rutile molybdenum dioxide (001) (P4_2/mnm, tetragonal), 5.4 Å thick film; r²SCAN+rVV10; calculated energy gap 0.00 eV
phenacite-type germanium nitride, O-on-N substitution (site 2 of 2), sublattice concentration 1/16; MACE-MPA-0+D3(BJ) (machine-learned potential); ΔE_sub -1.71 eV
GaAl3N4 (010) (Cm, monoclinic), 7.8 Å thick film; DFT (PBEsol); ⟨dNN⟩ 1.850 Å; height difference between the highest and lowest nuclei in the film 6.355 Å; separation of the closest pair of atoms 1.789 Å
SnGeTe2 (Cm); DFT (PBEsol); calculated energy gap 0.24 eV
Na2CdSnTe4 (I-42m), (100) surface, 4.1 Å film; DFT (PBEsol); specific surface energy 0.19 J/m2
rock-salt cesium fluoride; PBE+D3; calculated minimum direct band gap 5.717 eV
Hf2ZrS6 (C2/m, monoclinic), nanosheet, thickness 1 layer; PBE+D3(BJ); ⟨dNN⟩ 2.546 Å; distance between the outermost atomic planes 2.918 Å; a 3.629 Å; unit-cell edge length b 18.85 Å
aluminum antimonide (110), 10.9 Å thick film; PBEsol+D3; E_vac − E_CBM 4.45 eV [expt.: electron affinity 3.6 eV (single crystal, (110) face, 300 K)]
BiSbSTe2 (C2/m, monoclinic); PBE+D3(BJ); ΔHf -0.27 eV/atom
matlockite-type BaFI (P4/nmm); PET-MAD-S 1.6 (machine-learned potential); ΔHf -3.31 eV/atom
Al4As3P (Cm, monoclinic); GFN1-xTB (tight binding); G_Hill 30.31 GPa; Young's modulus (Voigt–Reuss–Hill average) 79.14 GPa; frequency of the highest optical mode at Γ in the computed cell 393.1 cm⁻¹; AlAs–AlP mixing energy (P63mc endmembers as reference) -19.21 meV atom⁻¹; Poisson's ratio from the Hill-averaged bulk and shear moduli 0.305; theoretical Vickers hardness (Hv, empirical model) 4.577 GPa
CoNiSi4 (11-20) (R-3m, rhombohedral), 3.8 Å thick film; DFT (PBE); ⟨dNN⟩ 2.299 Å; height difference between the highest and lowest nuclei in the film 2.102 Å; separation of the closest pair of atoms 2.285 Å
Pb2Ge5Si5 (P3m1); DFT (PBE); DOS within ~0.4 eV of EF 0.100 states/eV per atom
La2YLuO6 (Cm), (010) surface, 7.6 Å film; DFT (PBE); E_vac − E_CBM 1.36 eV
VCr2O6 (001) (P4_2/mnm, tetragonal), 12.8 Å thick film; RPBE (remark: doubtful: it includes the strain energy of another functional's geometry); specific surface energy 1.12 J/m2
Pt2Sn3 (P6_3/mmc, hexagonal); r2SCAN meta-GGA; DOS within ~0.4 eV of EF 0.302 states/eV per atom
zinc-blende SiSn, neutral Li interstitial defect, supercell of 32 atoms, under tin-rich conditions; PET-OMat-S (machine-learned potential); defect formation energy -0.21 eV
zirconium titanate (Pmn2_1, orthorhombic); HSE06 hybrid DFT; calculated minimum direct band gap 5.017 eV [expt.: ZrTiO4 (alloy, Pbcn): band gap 3.65 eV (diffuse reflectance at room temperature)]
In2Bi (11-20) (P-6m2, hexagonal), 13.6 Å thick film; DFT-LDA; work function Φ 4.11 eV
Si2CGe (11-20) (R3m, rhombohedral), 10.1 Å thick film; RPBE; work function Φ 4.26 eV
hafnium titanate (P-42_1m, tetragonal); MACE-MPA-0 (machine-learned potential); V/N 11.7 A^3/atom
hafnium germanate (100) (I-4m2, tetragonal), 5.8 Å thick film; HSE06@PBE; E_vac − E_VBM 7.74 eV
Lu2AlGaO6 (R3, rhombohedral); DFT (PBEsol); hole conductivity effective mass (directional harmonic mean) 2.207 m_0; LuAlO3–LuGaO3 mixing energy (R3c endmembers as reference) 13.02 meV atom⁻¹
C40 HfSn2 (0001), 7.6 Å thick film; r2SCAN meta-GGA (remark: doubtful: it includes the strain energy of another functional's geometry); specific surface energy 1.28 J/m2
GaAlP2 (P-4m2, tetragonal), neutral Ga vacancy, 32-atom simulation cell; DFT (PBEsol); average displacement of first-nearest-neighbor atoms away from the defect site -0.113 Å; maximum atomic displacement in the host lattice 0.115 Å
Pt2Se3Te (P3m1, trigonal), nanosheet, thickness 1 layer; DFT-LDA (remark: doubtful); E_vac − E_CBM 4.89 eV
CsNaCl2 (11-20) (R-3m, rhombohedral), 6.7 Å thick film; SCAN; E_vac − E_CBM 1.06 eV
HfTiGe2Si2 (F222, orthorhombic), Sn-on-Si substitution, 25% Sn substitution; PBE+SOC; DOS within ~0.4 eV of EF 0.360 states/eV per atom
Sb4STe5 (P1, triclinic), neutral Sb vacancy (site 1 of 4), 30-atom simulation cell; PBE+D3(BJ); maximum atomic displacement in the host lattice 0.232 Å
B3As2Sb (P3m1), Sn substituting for As (site 1 of 2), 1 in 8; DFT-LDA; calculated width of the largest electronic gap close to EF 0.577 eV; calculated E_LUMO − E_HOMO 0.000 eV
Fe9In2GeC3 (P-3m1, trigonal); RPBE; net magnetization 0.63 μB per atom
HfTi2VO8 (P2, monoclinic); DFT (PBEsol); highest spin moment of any atom 0.884 μB; Ti3VO8–Hf3VO8 mixing energy (C222 endmembers as reference) 6.740 meV atom⁻¹